Calculated properties

| formula | space group | system | theory | remark | result | expt. |
|---|---|---|---|---|---|---|
| BaSrNiWO₆ | F4̄3m | - | DFT-PBEsol | - | cell volume per atom 12.5 Å³ per atom | - |
| ordered Mg₀.₅Cd₀.₅Se₀.₇₅Te₀.₂₅ | Pmm2 | neutral interstitial oxygen atom (Oᵢ), simulation box of 32 atoms | revPBE+D3(BJ) | - | calculated largest energy gap near the Fermi level 1.208 eV; calculated energy gap between occupied and unoccupied states 1.208 eV | - |
| NaLiTiMoO₆ | R3 | - | DFT-PBEsol | - | ΔHf -2.42 eV atom⁻¹ | - |
| H₄SnN₂F₂ | C2/m | - | r2SCAN+D3(BJ) | - | cell volume per atom 9.2 Å³ per atom | volume = 9.46 Å³/atom (293 K, diffraction) |
| Ni2SbAs | P-6m2 | (11-20) surface, 7.5 Å film | DFT-PBEsol | - | electronic density of states near the Fermi level (within about 0.2 eV) 0.591 states/eV per atom | - |
| LaYO2I2 | Imma | - | PBE+D3(BJ) | doubtful | average electron effective mass 1.00 m_0 | - |
| LaPd₅ | P6/mmm | - | RPBE | - | electronic density of states near the Fermi level (within about 0.4 eV) 0.698 states/eV per atom | - |
| kyanite (Al₂SiO₅) | - | neutral silicon vacancy (V_Si) (site 1 of 2), simulation box of 32 atoms | DFT-PBEsol | - | mean radial shift ⟨Δr⟩ of the defect's first neighbours (negative if inward) 0.162 angstrom; max. displacement of host atoms 0.234 angstrom | - |
| Ti₃MnO₈ | P6₃mc | substitutional tantalum impurity at the titanium site (Ta_Ti), 1 out of 6 | B3LYP | - | calculated energy gap between occupied and unoccupied states 2.868 eV; M_tot per cell 7 μB; maximum site-projected spin moment 3.702 μB | - |
| ordered Hg₀.₅Zn₀.₅S₀.₅Se₀.₅(112̄0) surface | P3m1 | film 6.1 angstroms in thickness | DFT-PBEsol | - | EA 4.22 eV | - |
| B19 WIr | Pmma | (100) surface, 6.7 Å film | DFT-PBEsol | - | γ_surf 3.12 J/m2 | - |
| NbW₂ | I4/mmm | neutral tungsten vacancy (V_W), simulation box of 27 atoms | vdW-DF2 | - | electronic density of states near the Fermi level (within about 0.4 eV) 0.604 states/eV per atom | - |